We ran HSEsol on wolframite-type nickel(II) molybdate in P2/c, no. 13 (remark: not the ground state) and found that its cell volume per atom is 10 Å^3/atom.

We ran r²SCAN on Al₃Ni₂Pt in P4/mmm, no. 123 and found that its cell volume per atom is 13 Å^3/atom.

When Cs2ScBiTe4 in P2/m is calculated with HSE, the cell volume per atom is 39 Å^3/atom.

When In₂TlRbCl₄ in P2/m, no. 10 is calculated with r²SCAN+rVV10, the cell volume per atom is 33 Å^3/atom.

We ran r²SCAN on Ti₂Ta₃CN₄ in P6̄m2, no. 187 and found that its cell volume per atom is 11 Å^3/atom.

We ran r²SCAN on L12 Rh₃Zr in Pm3̄m, no. 221 and found that its cell volume per atom is 15 Å^3/atom. As measured, it has a volume of 14.68 Å³/atom (diffraction).

When Al₅As₄Sb in R3m, no. 160 is calculated with SevenNet-0 (machine-learned potential), the cell volume per atom is 25 Å^3/atom.

We ran optPBE-vdW on Ga₄InN₂As₃ in R3m, no. 160 (under 6 GPa) and found that its cell volume per atom is 19 Å^3/atom.

We ran HSE12s on CoPt2Cu in P4/mmm and found that its cell volume per atom is 14 Å^3/atom.

When Ga₄HgP₄Te in R3m, no. 160 is calculated with GGA-PBEsol, the cell volume per atom is 22 Å^3/atom.

We ran r²SCAN on ZnCuIrSr in R3m, no. 160 (-1.5% strain applied along the [11̄00] axis) and found that its cell volume per atom is 21 Å^3/atom.

When AlGa₃P₄ in R3m, no. 160 is calculated with r²SCAN, the cell volume per atom is 20 Å^3/atom.

When Ca3In2Al in Cmmm is calculated with rev-vdW-DF2, the cell volume per atom is 27 Å^3/atom.

When Ni3PtAs8 in R-3 is calculated with r²SCAN, the cell volume per atom is 16 Å^3/atom.

We ran GGA-PBEsol on VO (vanadium(II) oxide) in P4/nmm, no. 129 and found that its cell volume per atom is 9 Å^3/atom. Measurements on VO (Fm-3m) find a volume of 8.57 Å³/atom (diffraction).

We ran SG4 on RbNa₂PS₄ in I4̄2m, no. 121 and found that its cell volume per atom is 26 Å^3/atom.